Simulation summary

BeZn2S3 (Imm2, #44), at p = 6 GPa by DFT (r2SCAN) → unit-cell edge length a 3.593 Å, unit cell dimension b 10.82 Å, lattice constant c 5.138 Å, ρ_calc 3.925 g/cc, mean nearest-neighbour distance 2.141 Å, shortest center-to-vertex distance in the Be coordination polyhedron 2.062 Å
Ni2CuSn (I4/mmm, #139), +2% (001) biaxial strain by DFT (r2SCAN) → unit-cell edge length a 3.934 Å, lattice constant c 6.701 Å, ρ_calc 9.593 g/cc, mean nearest-neighbour distance 2.584 Å, shortest center-to-vertex distance in the Cu coordination polyhedron 2.584 Å, longest center-to-vertex distance in the Cu coordination polyhedron 2.782 Å
Cu2AlBS4 (I-4, #82) by hybrid DFT (HSE06) → unit-cell edge length a 5.167 Å, lattice constant c 9.806 Å, ρ_calc 3.718 g/cc, mean nearest-neighbour distance 2.074 Å, shortest center-to-vertex distance in the Cu coordination polyhedron 2.292 Å, longest center-to-vertex distance in the Cu coordination polyhedron 2.350 Å
Mg2ZnCdPt2O8 (Imm2, #44) by hybrid DFT (HSE06) → unit-cell edge length a 6.027 Å, unit cell dimension b 6.189 Å, lattice constant c 8.677 Å, ρ_calc 7.640 g/cc, mean nearest-neighbour distance 2.003 Å
TiRhCu2 (P4/mmm, #123) by DFT (r2SCAN) → unit-cell edge length a 3.614 Å, lattice constant c 3.997 Å, ρ_calc 8.839 g/cc, mean nearest-neighbour distance 2.555 Å
chalcopyrite AgInS2 (I-42d), -3% biaxial strain in the (001) plane by DFT (r2SCAN) → unit-cell edge length a 5.715 Å, lattice constant c 11.84 Å, ρ_calc 4.925 g/cc, mean nearest-neighbour distance 2.490 Å, shortest center-to-vertex distance in the S coordination polyhedron 2.475 Å, longest center-to-vertex distance in the S coordination polyhedron 2.535 Å; vs lab value: unstrained AgInS2 (chalcopyrite, I-42d): density = 5 g/cm³ (low-temperature form); unstrained AgInS2 (chalcopyrite, L.T., I-42d): a = 5.828, c = 11.19 Å (298 K)
rock-salt NbC (Fm-3m) by DFT-PBEsol → unit-cell edge length a 4.450 Å, ρ_calc 7.909 g/cc, mean nearest-neighbour distance 2.225 Å, shortest center-to-vertex distance in the Nb coordination polyhedron 2.225 Å, longest center-to-vertex distance in the Nb coordination polyhedron 2.225 Å; vs lab value: a = 4.469 Å (B1 (NaCl), MC_x), density = 7.82 g/cm³ (face-centred cubic)
In2Al2AsP3 (P3m1) by DFT (r2SCAN) → unit-cell edge length a 4.041 Å, lattice constant c 13.37 Å, ρ_calc 3.966 g/cc, mean nearest-neighbour distance 2.447 Å
ScIrCo4 (F-43m) by DFT (r2SCAN) → unit-cell edge length a 6.735 Å, ρ_calc 10.28 g/cc, mean nearest-neighbour distance 2.504 Å
CaAgTeI (R-3m, #166) by HSE06+D3 → unit-cell edge length a 4.556 Å, lattice constant c 43.88 Å, ρ_calc 5.084 g/cc, mean nearest-neighbour distance 2.997 Å
Sc4HfTiIn6 (I4/mmm, #139), +0.75% (001) biaxial strain by DFT (r2SCAN) → unit-cell edge length a 4.464 Å, lattice constant c 26.18 Å, ρ_calc 6.972 g/cc, mean nearest-neighbour distance 3.107 Å, shortest center-to-vertex distance in the Hf coordination polyhedron 3.075 Å, longest center-to-vertex distance in the Hf coordination polyhedron 3.157 Å
V2H (C2/m) by DFT (r2SCAN) → unit-cell edge length a 4.424 Å, unit cell dimension b 2.933 Å, lattice constant c 4.424 Å, ρ_calc 6.000 g/cc, mean nearest-neighbour distance 1.781 Å, angle between the a and c axes of the conventional cell 97.16 deg; vs lab value: a = 4.457, b = 3.002, c = 4.476 Å (powder, 300 K, on the paper's own axes)
MoAs (P-6m2), -1% uniaxial strain along [0001] by DFT (r2SCAN) → unit-cell edge length a 3.362 Å, lattice constant c 3.290 Å, ρ_calc 8.812 g/cc, mean nearest-neighbour distance 2.544 Å, shortest center-to-vertex distance in the As coordination polyhedron 2.544 Å, longest center-to-vertex distance in the As coordination polyhedron 2.544 Å
FeB-type LaSi (Pnma) by DFT-PBEsol → unit-cell edge length a 8.356 Å, unit cell dimension b 3.963 Å, lattice constant c 5.983 Å, ρ_calc 5.599 g/cc, mean nearest-neighbour distance 2.801 Å; vs lab value: a = 8.392, b = 3.999, c = 6.062 Å (X-ray diffraction, on the paper's own axes), density = 5.43 g/cm³ (X-ray)
BaRhO2 (Cmcm, #63) by DFT (r2SCAN) → unit-cell edge length a 5.767 Å, unit cell dimension b 9.348 Å, lattice constant c 5.005 Å, ρ_calc 6.701 g/cc, mean nearest-neighbour distance 2.198 Å
PdNiSn4 (P4/mmm, #123), at p = 4 GPa by DFT (r2SCAN) → unit-cell edge length a 4.416 Å, lattice constant c 6.333 Å, ρ_calc 8.604 g/cc, mean nearest-neighbour distance 2.695 Å, shortest center-to-vertex distance in the Ni coordination polyhedron 2.684 Å, longest center-to-vertex distance in the Ni coordination polyhedron 2.684 Å
Ag2CdSnS4 (Pm), +1.5% uniaxial strain along [100] by DFT (r2SCAN) → unit-cell edge length a 6.881 Å, unit cell dimension b 4.010 Å, lattice constant c 7.222 Å, ρ_calc 4.792 g/cc, mean nearest-neighbour distance 2.449 Å, shortest center-to-vertex distance in the S coordination polyhedron 2.386 Å; vs lab value: unstrained Ag2CdSnS4 (orthorhombic): density = 4.9521 g/cm³ (X-ray density)
TiTaNbC3 (Imm2) by DFT (r2SCAN) → unit-cell edge length a 3.132 Å, unit cell dimension b 4.425 Å, lattice constant c 9.394 Å, ρ_calc 9.123 g/cc, mean nearest-neighbour distance 2.195 Å, average distance d_avg from Ta to the 6 nearest atoms 2.214 Å
BaSr3Zn4In4 (Pm, #6) by DFT (r2SCAN) → unit-cell edge length a 8.068 Å, unit cell dimension b 4.860 Å, lattice constant c 8.375 Å, ρ_calc 5.670 g/cc, mean nearest-neighbour distance 2.973 Å, angle between the a and c axes of the conventional cell 91.46 deg
BaAgO2 (P4/mmm, #123) by DFT (r2SCAN) → unit-cell edge length a 4.272 Å, lattice constant c 3.670 Å, ρ_calc 6.873 g/cc, mean nearest-neighbour distance 2.306 Å, average distance d_avg from O to the 2 nearest atoms 2.136 Å
ScPS4 (scandium thiophosphate) (P-1, #2) by r²SCAN+D3(BJ) → unit-cell edge length a 6.190 Å, unit cell dimension b 6.441 Å, lattice constant c 6.653 Å, ρ_calc 2.592 g/cc, mean nearest-neighbour distance 2.119 Å, average distance d_avg from P to the 4 nearest atoms 2.041 Å
In7PAs6 (R3m, #160), uniaxial [11-20] strain of -1% by DFT (r2SCAN) → unit-cell edge length a 4.300 Å, lattice constant c 73.84 Å, ρ_calc 5.447 g/cc, mean nearest-neighbour distance 2.619 Å, shortest center-to-vertex distance in the In coordination polyhedron 2.563 Å, longest center-to-vertex distance in the In coordination polyhedron 2.645 Å
L12 Fe3Ga by DFT (r2SCAN) → unit-cell edge length a 3.641 Å, ρ_calc 8.162 g/cc, mean nearest-neighbour distance 2.575 Å, shortest center-to-vertex distance in the Ga coordination polyhedron 2.575 Å, longest center-to-vertex distance in the Ga coordination polyhedron 2.575 Å; vs lab value: a = 3.679 Å (diffraction)
Sr2Ag2PAs (P-6m2), at 3 GPa by hybrid DFT (HSE06) → unit-cell edge length a 4.437 Å, lattice constant c 8.108 Å, ρ_calc 5.969 g/cc, mean nearest-neighbour distance 2.791 Å, shortest center-to-vertex distance in the Sr coordination polyhedron 3.249 Å, longest center-to-vertex distance in the Sr coordination polyhedron 3.284 Å
VGa (Cmcm, #63), +0.75% (001) biaxial strain by DFT (r2SCAN) → unit-cell edge length a 2.713 Å, unit cell dimension b 10.12 Å, lattice constant c 4.085 Å, ρ_calc 7.147 g/cc, mean nearest-neighbour distance 2.534 Å, shortest center-to-vertex distance in the V coordination polyhedron 2.541 Å
LuFCl2 (C2/c, #15), at p = 8 GPa by DFT (r2SCAN) → unit-cell edge length a 8.563 Å, unit cell dimension b 5.388 Å, lattice constant c 6.584 Å, ρ_calc 6.226 g/cc, mean nearest-neighbour distance 2.374 Å, shortest center-to-vertex distance in the Cl coordination polyhedron 2.656 Å
EuOH (R-3m) by DFT-PBEsol → unit-cell edge length a 3.817 Å, lattice constant c 18.80 Å, ρ_calc 7.097 g/cc, mean nearest-neighbour distance 2.300 Å, shortest center-to-vertex distance in the O coordination polyhedron 2.269 Å, longest center-to-vertex distance in the O coordination polyhedron 2.343 Å
EuNiGe3 (I4mm) by DFT-PBEsol → unit-cell edge length a 4.286 Å, lattice constant c 9.723 Å, ρ_calc 7.966 g/cc, mean nearest-neighbour distance 2.480 Å; vs lab value: a = 4.339, c = 9.887 Å (BaNiSn3 type, polycrystal)
Mg2Pb3S3Se2 (R-3m, #166) by hybrid DFT (HSE06) → unit-cell edge length a 4.054 Å, lattice constant c 50.65 Å, ρ_calc 6.388 g/cc, mean nearest-neighbour distance 2.820 Å, shortest center-to-vertex distance in the S coordination polyhedron 2.712 Å, longest center-to-vertex distance in the S coordination polyhedron 2.977 Å
YPtAl (P-62m, #189) by DFT-PBEsol (remark: doubtful) → unit-cell edge length a 6.992 Å, lattice constant c 4.086 Å
SrCuAgGeSSe3 (P1, #1) by DFT (r2SCAN) → unit-cell edge length a 6.269 Å, unit cell dimension b 6.331 Å, lattice constant c 6.332 Å, ρ_calc 5.228 g/cc, mean nearest-neighbour distance 2.449 Å
wurtzite AlAs (P63mc) by DFT (r2SCAN) → unit-cell edge length a 4.005 Å, lattice constant c 6.588 Å, ρ_calc 3.699 g/cc, mean nearest-neighbour distance 2.456 Å, average distance d_avg from As to the 4 nearest atoms 2.458 Å; vs lab value: AlAs (zincblende, F-43m): density = 3.76 g/cm³ (calculated from lattice parameter)